Computed values

CuCrHfS₄ (Imma, No. 74) by DFT-r2SCAN => shear modulus G 42.1 GPa, Young's modulus (Y) 110 GPa, Poisson's ratio 0.30, ρ 5.37 g/cc, bulk modulus under hydrostatic loading 91.5 GPa, A^U 0.21
Ba₂PtCu (R3m, No. 160) by r2SCAN+rVV10 => shear modulus G 7.0 GPa, Young's modulus (Y) 19.0 GPa, Poisson's ratio 0.35, ρ 6.17 g/cc, bulk modulus under hydrostatic loading 18.7 GPa, A^U 8.9
LaNiSi₂ (Cmcm, No. 63) by DFT-r2SCAN => shear modulus G 71.0 GPa, Young's modulus (Y) 177 GPa, Poisson's ratio 0.24, ρ 5.85 g/cc, bulk modulus under hydrostatic loading 114 GPa, A^U 0.23
Y₄PtAu₃ (Pmm2, No. 25) by DFT-r2SCAN => shear modulus G 25.2 GPa, Young's modulus (Y) 69.3 GPa, Poisson's ratio 0.38, ρ 10.1 g/cc, bulk modulus under hydrostatic loading 93.0 GPa, A^U 1.8
Ti₄InGaC₂ (P6̄m2, No. 187) by DFT-r2SCAN => shear modulus G 113 GPa, Young's modulus (Y) 268 GPa, Poisson's ratio 0.19, ρ 5.80 g/cc, bulk modulus under hydrostatic loading 144 GPa, A^U 0.05
Zn4V2O9 (P21) by DFT-r2SCAN => shear modulus G 36.4 GPa, Young's modulus (Y) 98.3 GPa, Poisson's ratio 0.35, ρ 4.67 g/cc, bulk modulus under hydrostatic loading 109 GPa, A^U 0.12
FeBr₃ (R3̄, No. 148) by r2SCAN+U+rVV10 => shear modulus G 11.1 GPa, Young's modulus (Y) 27.7 GPa, Poisson's ratio 0.25, ρ 4.47 g/cc, bulk modulus under hydrostatic loading 17.2 GPa, A^U 2.0 [measured: density = 4.5 g/cm³ (hexagonal)]
ScPd₆Sn (P4/mmm, No. 123) by DFT-r2SCAN => shear modulus G 63.3 GPa, Young's modulus (Y) 168 GPa, Poisson's ratio 0.33, ρ 10.5 g/cc, bulk modulus under hydrostatic loading 164 GPa, A^U 0.66
Al₂Si₄O₁₀(O₂) (P1̄, No. 2) by r2SCAN+rVV10 => shear modulus G 40.4 GPa, Young's modulus (Y) 97.8 GPa, Poisson's ratio 0.21, ρ 2.77 g/cc, bulk modulus under hydrostatic loading 43.2 GPa, A^U 4.1
CaPd₄Sn₂ (I4/mcm, No. 140) by DFT-r2SCAN => shear modulus G 24.0 GPa, Young's modulus (Y) 67.3 GPa, Poisson's ratio 0.40, ρ 8.52 g/cc, bulk modulus under hydrostatic loading 114 GPa, A^U 0.93
Mg₁₇In₁₂ (I4̄3m, No. 217) by DFT-r2SCAN => shear modulus G 10.5 GPa, Young's modulus (Y) 29.3 GPa, Poisson's ratio 0.39, ρ 4.43 g/cc, bulk modulus under hydrostatic loading 45.2 GPa, A^U 0.93
Sc₂Ti₃Si₄ (P2₁/c, No. 14) by DFT-r2SCAN => shear modulus G 90.7 GPa, Young's modulus (Y) 220 GPa, Poisson's ratio 0.22, ρ 3.88 g/cc, bulk modulus under hydrostatic loading 129 GPa, A^U 0.10
Ti₁₀RhSb₅ (I422, No. 97) by DFT-r2SCAN => shear modulus G 63.1 GPa, Young's modulus (Y) 163 GPa, Poisson's ratio 0.29, ρ 6.84 g/cc, bulk modulus under hydrostatic loading 132 GPa, A^U 0.58
La2Ag4Ga3Al (P-4m2) by DFT-r2SCAN => shear modulus G 28.0 GPa, Young's modulus (Y) 75.5 GPa, Poisson's ratio 0.35, ρ 7.42 g/cc, bulk modulus under hydrostatic loading 83.0 GPa, A^U 1.1
KTcCl₃ (C2/c, No. 15) by r2SCAN+rVV10 => shear modulus G 11.5 GPa, Young's modulus (Y) 29.4 GPa, Poisson's ratio 0.28, ρ 3.29 g/cc, bulk modulus under hydrostatic loading 20.6 GPa, A^U 2.3
Nb₃Pt₄Ga₂ (C2/m, No. 12) by DFT-r2SCAN => shear modulus G 84.7 GPa, Young's modulus (Y) 226 GPa, Poisson's ratio 0.33, ρ 14.1 g/cc, bulk modulus under hydrostatic loading 227 GPa, A^U 0.53
BaAg₂SiSeS₃ (P1, No. 1) by DFT-r2SCAN => shear modulus G 17.9 GPa, Young's modulus (Y) 47.1 GPa, Poisson's ratio 0.31, ρ 4.81 g/cc, bulk modulus under hydrostatic loading 38.6 GPa, A^U 0.76
Nb8Ge (Fmmm) by DFT-r2SCAN => shear modulus G 45.7 GPa, Young's modulus (Y) 126 GPa, Poisson's ratio 0.38, ρ 8.51 g/cc, bulk modulus under hydrostatic loading 176 GPa, A^U 0.29
MgMnV(PO₄)₂F₂ (P1, No. 1) by r2SCAN+U => shear modulus G 47.6 GPa, Young's modulus (Y) 119 GPa, Poisson's ratio 0.25, ρ 3.37 g/cc, bulk modulus under hydrostatic loading 76.5 GPa, A^U 0.74
GdMnGe₂O₇ (Cmme, No. 67) by r2SCAN+U => shear modulus G 72.0 GPa, Young's modulus (Y) 186 GPa, Poisson's ratio 0.29, ρ 6.17 g/cc, bulk modulus under hydrostatic loading 147 GPa, A^U 0.25
Ca₂ZrIr₃ (P6₃/mmc, No. 194) by DFT-r2SCAN => shear modulus G 44.8 GPa, Young's modulus (Y) 121 GPa, Poisson's ratio 0.35, ρ 10.7 g/cc, bulk modulus under hydrostatic loading 137 GPa, A^U 1.1
Y₂OSe₂ (Ibam, No. 72) by DFT-r2SCAN => shear modulus G 37.8 GPa, Young's modulus (Y) 99.1 GPa, Poisson's ratio 0.31, ρ 5.48 g/cc, bulk modulus under hydrostatic loading 84.6 GPa, A^U 0.58
Ca₃Al₄Si₆ (P3̄m1, No. 164) by DFT-r2SCAN => shear modulus G 43.7 GPa, Young's modulus (Y) 107 GPa, Poisson's ratio 0.23, ρ 2.41 g/cc, bulk modulus under hydrostatic loading 63.2 GPa, A^U 0.42
La₂YScP₄ (P2/m, No. 10) by DFT-r2SCAN => shear modulus G 53.3 GPa, Young's modulus (Y) 132 GPa, Poisson's ratio 0.24, ρ 4.57 g/cc, bulk modulus under hydrostatic loading 83.5 GPa, A^U 0.42
CuO (I4/m, No. 87) by DFT-r2SCAN => shear modulus G 45.1 GPa, Young's modulus (Y) 117 GPa, Poisson's ratio 0.30, ρ 5.85 g/cc, bulk modulus under hydrostatic loading 86.5 GPa, A^U 2.1 [measured: CuO (C2/c): shear modulus = 47 GPa (polycrystal, measured elastic data extrapolated to full density), Young's modulus = 125 GPa (polycrystal, measured elastic data extrapolated to full density), Poisson's ratio = 0.31 (polycrystal, measured elastic data extrapolated to full density); CuO (tenorite, C2/c): density = 6.515 g/cm³ (X-ray density from cell volume, diffraction)]
Mn₃Fe₂W(PO₄)₆ (P1, No. 1) by r2SCAN+U => shear modulus G 34.7 GPa, Young's modulus (Y) 93.2 GPa, Poisson's ratio 0.34, ρ 3.80 g/cc, bulk modulus under hydrostatic loading 92.1 GPa, A^U 1.7
Hf₂WPd (P4/mmm, No. 123) by DFT-r2SCAN => shear modulus G 62.9 GPa, Young's modulus (Y) 168 GPa, Poisson's ratio 0.34, ρ 14.8 g/cc, bulk modulus under hydrostatic loading 170 GPa, A^U 0.06
Sr₂CoHfO₆ (P4/mmm, No. 123) by r2SCAN+U => shear modulus G 99.3 GPa, Young's modulus (Y) 248 GPa, Poisson's ratio 0.25, ρ 6.64 g/cc, bulk modulus under hydrostatic loading 165 GPa, A^U 0.14
ordered Sc₃In₀.₇₅Al₀.₂₅ (P4/mmm, No. 123) by DFT-r2SCAN => shear modulus G 44.2 GPa, Young's modulus (Y) 108 GPa, Poisson's ratio 0.23, ρ 4.14 g/cc, bulk modulus under hydrostatic loading 65.9 GPa, A^U 0.20
CaYAgSe₃ (P2₁/m, No. 11) by r2SCAN+rVV10 => shear modulus G 21.7 GPa, Young's modulus (Y) 57.2 GPa, Poisson's ratio 0.32, ρ 5.35 g/cc, bulk modulus under hydrostatic loading 51.8 GPa, A^U 2.5
MgNi₃In₂ (P6/mmm, No. 191) by DFT-r2SCAN => shear modulus G 48.1 GPa, Young's modulus (Y) 126 GPa, Poisson's ratio 0.31, ρ 7.14 g/cc, bulk modulus under hydrostatic loading 107 GPa, A^U 0.33
MgAlO(PO₄) (P2₁/c, No. 14) by DFT-r2SCAN => shear modulus G 52.6 GPa, Young's modulus (Y) 135 GPa, Poisson's ratio 0.29, ρ 2.78 g/cc, bulk modulus under hydrostatic loading 104 GPa, A^U 0.46 [measured: MgAlO(PO4) (α, monoclinic): density = 2.71 g/cm³ (calculated from X-ray cell)]